Simulation summary

cristobalite silica(001) surface [P41212, No. 92], 5.1 Å thick layer | HSE06@PBE | conduction band minimum below the vacuum level 3.71 eV [measured: SiO2 (amorphous): electron affinity = 0.9 eV (298 K)]
rhombohedral CrSiTe3 (chromium silicon telluride) [R-3, No. 148], freestanding sheet, 2 monolayers | r²SCAN | conduction band minimum below the vacuum level 4.35 eV
chalcopyrite silver aluminum telluride(110) surface, 6.6 Å thick layer | PBEsol+D3(BJ) | conduction band minimum below the vacuum level 4.72 eV
tetragonal In4AlAs5(100) surface [I-4m2, No. 119], 4.3 Å thick layer | r²SCAN | conduction band minimum below the vacuum level 3.55 eV
trigonal GaAlNAs(11-20) surface [P3m1, No. 156], 10.6 Å thick layer | LDA | conduction band minimum below the vacuum level 4.24 eV
sellaite (magnesium fluoride), (001) facet, 6.2 Å thick layer | PBE | conduction band minimum below the vacuum level 2.14 eV
hexagonal In2SeS [P63mc, No. 186], freestanding sheet, 3 monolayers | HSE06@PBE (remark: doubtful) | conduction band minimum below the vacuum level 4.83 eV
cubic LiAlF4 (lithium tetrafluoroaluminate) [P-43m, No. 215], (110) facet, 11.7 Å thick layer | vdW-DF-cx | conduction band minimum below the vacuum level 3.02 eV
Li3Sb [Fm-3m], (110) surface, 9.2 Å film | PBEsol | conduction band minimum below the vacuum level 2.92 eV [measured: Li3Sb (hexagonal, P63/mmc): electron affinity = 2.9 eV (n-type photocathode)]
orthorhombic CdZn2Se3(010) surface [Imm2, No. 44], 6.2 Å thick layer | PBE0@PBE | conduction band minimum below the vacuum level 3.55 eV
lautite (CuAsS), (100) facet, 17.1 Å thick layer | PBE | conduction band minimum below the vacuum level 4.26 eV
zinc-blende cadmium telluride(110) surface [F-43m, No. 216], 13.8 Å thick layer | HSE06@PBE | conduction band minimum below the vacuum level 3.72 eV [measured: CdTe (F-43m): electron affinity = 4.28 eV]
tetragonal HfSiO4 (hafnium silicate) [P-421m, No. 113], (100) facet, 6.7 Å thick layer | revTPSS | conduction band minimum below the vacuum level 4.06 eV
rhombohedral K4ZnP2(11-20) surface [R-3m, No. 166], 11.3 Å thick layer | PBE | conduction band minimum below the vacuum level 2.15 eV
trigonal In2BAs3(11-20) surface [P3m1, No. 156], 8.1 Å thick layer | PBE | conduction band minimum below the vacuum level 4.13 eV
rock-salt calcium selenide(110) surface [Fm-3m, No. 225], 10.4 Å thick layer | r²SCAN | conduction band minimum below the vacuum level 2.34 eV [measured: CaSe (Fm-3m): electron affinity = 2.32 eV (temperature dependence of conductivity and thermionic emission)]
trigonal AlIn5N6(10-10) surface [P31m, No. 157], 15.8 Å thick layer | LDA | conduction band minimum below the vacuum level 5.23 eV
monoclinic CaBrCl (calcium bromide chloride) [P2/m, No. 10], (110) facet, 3.5 Å thick layer | PBEsol | conduction band minimum below the vacuum level 2.29 eV
trigonal MgCdSSe(11-20) surface [P3m1, No. 156], 8.3 Å thick layer | PBEsol | conduction band minimum below the vacuum level 3.97 eV
3R-WS2 [R3m], sheet, 1 layer | rev-vdW-DF2 | conduction band minimum below the vacuum level 4.04 eV
MgO [Fm-3m], (110) surface, 11.9 Å film | HSE06@PBE | conduction band minimum below the vacuum level 2.27 eV [measured: MgO (Fm-3m): electron affinity = 1.2 eV]
MgSnN2 [R3m], (11-20) surface, 5.1 Å film | PBE+D3(BJ) | conduction band minimum below the vacuum level 4.74 eV
Cd2ZnTe3 [Cmc21], (110) surface, 13.2 Å film | PBEsol | conduction band minimum below the vacuum level 3.85 eV
wolframite-type manganese tungstate(001) surface, 7.5 Å thick layer | HSE06 | conduction band minimum below the vacuum level 4.06 eV